DFT results

Crystal	Symmetry	Case	Method	Remark	Result	experiment
AlCl3	R-3c	-	GGA-PBE	-	min. optical phonon freq. at Γ (imag. as negative) 113.7 1/cm; ε∞ (isotropic average) 3.688	-
ε-cobalt monosilicide	-	-	GGA-PBE	without LO-TO splitting	ω_max(Γ) 421 1/cm	highest zone-centre phonon = 423.4 cm⁻¹ (B20 cubic, single crystal, 40 K, inelastic neutron scattering)
PdNiSi2	P21/m	-1% biaxial strain in the (001) plane	PET-OMAD-S (machine-learned potential)	-	average volume per atom 13.1 A^3/atom	-
ThNi2Ge2	I4/mmm, no. 139	+1.5% equibiaxial strain in (001)	r²SCAN	-	DOS near EF (about ±0.2 eV) 0.514 states/eV per atom; elastic strain energy 5.480 meV atom⁻¹; average in-plane stress (tensile positive) 3.400 GPa	-
Na3ScF6	Fm-3m	on the lattice of Na3AlF6	r²SCAN	-	avg. NN distance rNN 2.110 angstrom; average nearest-neighbor distance at the 6-coordinate Sc site 1.938 angstrom	-
CsCl-type PdIn	-	-	r²SCAN	-	DOS near EF (about ±0.2 eV) 0.306 states/eV per atom	-
Ba2TaSnO6	P4/mmm, no. 123	-	GGA-PBEsol	-	modulus of rigidity (Hill average) 80.67 GPa; VRH-averaged elastic modulus E 201.7 GPa; elastic constant C11 297.5 GPa; elastic constant C12 83.99 GPa; elastic constant C13 65.89 GPa; elastic constant C33 207.0 GPa	-
AuAg2Cu2In7	P2, no. 3	-2% equibiaxial strain in (001)	r²SCAN	-	DOS near EF (about ±0.4 eV) 0.333 states/eV per atom; average in-plane stress (tensile positive) -1.189 GPa	-
InGa4Sb5	Cm	-	GGA-PBEsol	-	formation enthalpy -0.11 eV per atom	-
Pb2Au	I4/mcm	-	DFT-LDA	-	DOS near EF (about ±0.2 eV) 0.363 states/eV per atom	-
LiCuCoF6	Cmm2, no. 35	-	PBE+U	-	largest local spin magnetic moment μ_spin 3.230 Bohr magnetons	-
CaTaNb2O6	Amm2, no. 38	-	CHGNet 0.3.0 (machine-learned potential)	-	average volume per atom 12.1 A^3/atom	-
GaCl2 (gallium(II) chloride)	Pnna, no. 52	-	PET-OMat-S (machine-learned potential)	without LO-TO splitting	ω_max(Γ) 360 1/cm	-
Pt3Pd5	Cmm2, no. 35	+1% equibiaxial strain in (001)	GGA-PBEsol	-	average volume per atom 14.8 A^3/atom	-
NbP	Fm-3m	-	MACE-MPA-0 (machine-learned potential)	-	modulus of rigidity (Hill average) 77.17 GPa; VRH-averaged elastic modulus E 195.1 GPa; elastic constant C11 374.0 GPa; elastic constant C12 19.58 GPa; elastic constant C44 40.81 GPa	-
ZrSnAs2I2	P2/m, no. 10	+3% equibiaxial strain in (100)	PBE+D3(BJ)	-	computed bandgap energy 0.00 eV	-
β-dimolybdenum nitride	-	-	PET-OMAD-S (machine-learned potential)	-	average volume per atom 11.8 A^3/atom	volume = 11.76 Å³/atom (diffraction)
Zn2SnSiO6	R3, no. 146	+2.4% equibiaxial strain in (0001)	PET-OMAD-S (machine-learned potential)	-	average volume per atom 10.5 A^3/atom	-
NbWS3Se	C2/m, no. 12	-0.75% equibiaxial strain in (100)	optB88-vdW	doubtful	DOS near EF (about ±0.4 eV) 0.473 states/eV per atom	-
L12 MgAg3	Pm-3m	+1.5% biaxial strain in the (001) plane, other dimensions held	TPSS	-	DOS near EF (about ±0.2 eV) 0.292 states/eV per atom; average band velocity magnitude at EF 12.59 10⁵ m/s; elastic strain energy 4.619 meV atom⁻¹; average in-plane stress (tensile positive) 2.681 GPa	-
Sb2SeTe2	R3m, no. 160	-	HSE	-	computed bandgap energy 0.31 eV	Sb2SeTe2 (R-3m): band gap = 0.34 eV (296 K, optical transmission)
Ti3CN2	P-3m1	+1.5% biaxial strain in the (11-20) plane	DFT-LDA	doubtful: the k-mesh, or the interpolation on it, may be too coarse	DOS near EF (about ±0.2 eV) 0.397 states/eV per atom	-
Pd2Si (palladium silicide)	I4/mmm, no. 139	-	MACE-MPA-0 (machine-learned potential)	doubtful	modulus of rigidity (Hill average) 44.53 GPa; VRH-averaged elastic modulus E 120.6 GPa; elastic constant C11 203.8 GPa; elastic constant C12 104.1 GPa; elastic constant C44 41.29 GPa; Hill-averaged Poisson ratio 0.354	-
quartz-type boron phosphate	-	+2% equibiaxial strain in (0001)	BLYP+D3	-	computed bandgap energy 7.24 eV	-